DFT results

## HfRhAg3O5 (Cmc21)
r²SCAN results
volume: 13.9 Å³/atom

## Co3Pd2Cu4H5 (I4/mmm)
r²SCAN results
modulus of rigidity: 56 GPa
Young modulus: 151 GPa

## CuMnTeO6 (Pna21)
r2SCAN+U results
mass per unit volume: 6.07 g/cm3
E_compound − E_competing phases: 38 meV/atom

## SiTeSe (P21/c)
r2SCAN+rVV10 results
volume: 29.9 Å³/atom

## CaCu3Ni2W2O12 (Pn-3)
r2SCAN+U results
bulk elastic modulus: 190 GPa

## Fe8NiZn3O16 (C2)
r2SCAN+U results
volume: 10.8 Å³/atom

## K2P (R-3m)
r2SCAN+rVV10 results
volume: 30.3 Å³/atom

## AlSi3 (Pmma)
r²SCAN results
mass per unit volume: 2.41 g/cm3
E_compound − E_competing phases: 25 meV/atom
cohesive energy (E_coh): 4.37 eV atom⁻¹
DOS at the Fermi level: 0.11 per eV per atom

## TcRu3 (P-6m2)
anisotropic Eliashberg theory in r2SCAN results
Tc within anisotropic Migdal-Eliashberg theory at the r2SCAN level: 3.4 K

## Cs3AsF7 (P4/mbm)
r2SCAN+rVV10 results
E_form: -2.71 eV atom⁻¹

## Mo3N4 (P4/mmm)
r²SCAN results
volume: 11.0 Å³/atom

## SiO (C2)
r²SCAN results
computed E_gap: 0.87 eV

## Co2RhGa2 (I4/mmm), double counting: fixed, bands: r2scan, kelvin: 600
r2SCAN+DMFT at 600 K with a fixed double counting, paramagnetic results
paramagnetic DMFT band gap: 0.0 eV
largest long-time local moment (z component, paramagnetic DMFT): 0.76 Bohr magnetons
maximum DMFT instantaneous local moment √⟨m_z²⟩: 1.54 Bohr magnetons

## B2 AlNi
GGA-PBEsol results
volume: 11.7 Å³/atom
experimental value: volume = 11.96 Å³/atom (diffraction)

## YCu3Ge2 (P-3m1)
r²SCAN results
E_form: -0.38 eV atom⁻¹

## Y3CuO5 (P21/m)
r²SCAN results
volume: 15.2 Å³/atom

## CaNiIn2O5 (Pbam)
r2SCAN+U results
E_form: -2.04 eV atom⁻¹

## VAl2MnTeSe4 (Pm)
r²SCAN results
volume: 24.2 Å³/atom

## HgMoSe2 (P-6m2)
r2SCAN+rVV10 results
mass per unit volume: 8.49 g/cm3
cohesive energy (E_coh): 3.58 eV atom⁻¹

## Ti2CN (R-3m)
r²SCAN results
net magnetization: 0.00 μ_B/atom

## CaCu5-type Ni5La
r²SCAN results
bulk elastic modulus: 147 GPa
experimental value: bulk modulus = 137.4 GPa (ultrasound)

## MnMoC (Pna21), double counting: fixed, bands: pbesol, kelvin: 600
PBEsol+DMFT at 600 K with a fixed double counting results
magnetic-ion share of the DMFT DOS at the gap edge where that share is smaller (0 if gapless or if a wide band sets the gap): 0.00 %

## FeB-type HfB (Pnma)
r²SCAN results
volume: 12.9 Å³/atom

## ScYSr3As4 (Pnma)
r²SCAN results
computed min. direct gap: 1.30 eV

## Pt4Ge5 (P63/mmc)
r²SCAN results
E_form: -0.30 eV atom⁻¹

## Al6Cu5LiTe12 (C2), light: 520, lifetime: 1, gap: HSE06, bands: semilocal
a photovoltaic cell's simulation (drift-diffusion, with HSE06's gap and AMSET on r2SCAN's bands) results
PCE under a 520 nm laser: 59.7 %
Voc (520 nm laser): 1.72 V
Isc per watt of incident laser power at 520 nm: 400 mA/W
FF (laser, λ = 520 nm): 87 %

## ZrZn2O4 (P4122)
r²SCAN results
computed min. direct gap: 3.51 eV

## Cr2MgSi2 (I4/mmm)
r²SCAN results
E_form: -0.05 eV atom⁻¹

## Mn3BaSe4 (P6522)
r²SCAN results
highest magnetic moment on any atom: 4.29 Bohr magnetons
magnetic polarization J: 0.00 T
energetic preference for ferromagnetism over the lowest-lying alternative ordering: -123 meV per magnetic atom

## Ag2Cu2O5Se (P-1)
r2SCAN+rVV10 results
E_form: -0.62 eV atom⁻¹

## KRb2P (F-43m), (100) face
r²SCAN results
surface formation energy: 0.24 J m⁻²

## As (R-3m)
r2SCAN+rVV10 results
net magnetization: 0.00 μ_B/atom